DFT results

MgHgSeTe [P3m1] was studied in WC, where its E_form equals -0.62 eV/atom.
Within MACE-MPA-0 (machine-learned potential), Hf2NbNiSi4 [Pm] is found to have a GH of 67.73 GPa, a Young's modulus (Voigt–Reuss–Hill average) of 178.7 GPa, a Voigt-Reuss-Hill Poisson ratio ν_VRH of 0.319, a longitudinal sound velocity vl (polycrystalline) of 5.524 km s⁻¹, a polycrystalline shear wave velocity of 2.849 km s⁻¹ and a Debye temperature (elastic) of 381.3 K.
orthorhombic-I HfO2 [Pbca] was studied in GGA-PBEsol, where its V/N equals 11.3 Å3/atom. When HfO2 (Pbca) is measured, the volume is 11.04 Å³/atom (diffraction).
Within GGA-PBE, orthorhombic MnP [Pnma] (+3% uniaxial strain along [010]) is found to have a V/N of 12.1 Å3/atom. In experiments on unstrained MnP (Pnma), the volume is 12.34 Å³/atom (diffraction).
PtPdFe2 [P4mm] was studied in GGA-PBE, where its unscreened plasma frequency along c equals 4.610 eV, its ⟨ρλ⟩ (orientational average) equals 9.523 10⁻¹⁶ Ω m², its basal-plane ρλ equals 7.655 10⁻¹⁶ Ω m² and its c-axis resistivity–mean free path product equals 18.60 10⁻¹⁶ Ω m².
CoGa [Pm-3m] (lattice parameters set to CoFe values) was studied in GGA-PBEsol, where its density of states within about 0.2 eV of the Fermi energy equals 0.487 states/eV per atom, its mean carrier speed at the Fermi energy equals 3.050 10⁵ m/s and its max. atomic spin moment ms equals 0.000 μB.
Within PET-OMat-S (machine-learned potential), Al5PAs4 [R3m] (remark: without LO-TO splitting) is found to have a highest Γ-point phonon frequency of 430 cm-1.
half-Heusler NiTiSb (lattice parameters set to NiMnSb values) was studied in r²SCAN, where its density of states within about 0.2 eV of the Fermi energy equals 0.929 states/eV per atom, its mean carrier speed at the Fermi energy equals 2.746 10⁵ m/s and its max. atomic spin moment ms equals 0.000 μB.
Within r²SCAN, TaOS [Cmmm] is found to have an E_form of -1.88 eV/atom.
Mo2Co [Fm-3m] was studied in MS2 (remark: not the ground state; doubtful), where its total magnetic moment per atom equals 0.50 μ_B/atom.
Within GGA-PBEsol, CsGaRe2O6 [P4/mmm] (+2.25% shear strain between [100] and [001]) is found to have a mean nearest-neighbour distance of 1.985 angstrom, a d_min(O–first shell) of 1.869 angstrom and a first-shell O bond distance (max.) of 2.104 angstrom.
Y2GeSiO7 [C2/m] (-3% uniaxial strain along [100]) was studied in GGA-PBEsol, where its V/N equals 13.4 Å3/atom.
Cr6PAs5 [R32] was studied in GGA-PBEsol, where its density of states within about 0.4 eV of the Fermi energy equals 0.694 states/eV per atom, its spin polarization near EF equals 21.95 % and its max. atomic spin moment ms equals 2.042 μB.
Cr2O3 [R-3c] was studied in BLYP, where its calculated bandgap equals 1.59 eV. As measured, it has a band gap of 3.3 eV (crystalline).
InGa2N2As [P3m1] (at a pressure of 6 GPa) was studied in GGA-PBEsol, where its density of states within about 0.2 eV of the Fermi energy equals 0.162 states/eV per atom.
K4CdP2 [R-3m] (-1.6% uniaxial strain along [11-20]) was studied in r²SCAN, where its calculated bandgap equals 1.16 eV.
HFeO2 [P-1] (at a pressure of 2 GPa) was studied in r2SCANh, where its calculated bandgap equals 2.50 eV.
Within DFT-LDA, alpha-Al2O3 [R-3c] is found to have a calculated bandgap of 6.44 eV. Measurements on it find a band gap of 8.7 eV (hR10, ceramic, >99% purity).
MoVS4 [P-6m2] was studied in r²SCAN, where its density of states within about 0.2 eV of the Fermi energy equals 0.122 states/eV per atom, its spin polarization near EF equals -57.42 % and its max. atomic spin moment ms equals 0.998 μB.
Within GLLB-SC, CdZnSSe [P3m1] (biaxial ε∥ = +3%, (11-20) plane) is found to have a calculated bandgap of 1.31 eV. In the lab, Cd0.5Zn0.5S0.5Se0.5 (wurtzite, P63mc) shows a band gap of 2.45 eV (film, 300 K, optical transmission).
Zn2SeS [P-4m2] ((001) in-plane biaxial strain of +2%, no out-of-plane cell relaxation) was studied in HSE, where its calculated minimum direct energy gap equals 2.344 eV.
Li9Sn4 [P63/mmc] was studied in MACE-MPA-0 (machine-learned potential), where its GH equals 18.31 GPa, its Young's modulus (Voigt–Reuss–Hill average) equals 44.84 GPa, its elastic constant C11 equals 54.45 GPa, its elastic constant C12 equals 20.72 GPa, its elastic constant C13 equals 3.59 GPa and its elastic constant C33 equals 79.70 GPa.
Within GGA-PBE, Pb2In [I4/mmm] is found to have a density of states within about 0.2 eV of the Fermi energy of 0.534 states/eV per atom and a mean carrier speed at the Fermi energy of 11.90 10⁵ m/s.
SnGeSi14 [P-42m] (uniaxial ε_[001] = +4.5%, ε⊥ = 0) was studied in GGA-PBEsol, where its strain energy per atom equals 18.54 meV atom⁻¹ and its uniaxial stress (tension positive) equals 6.235 GPa.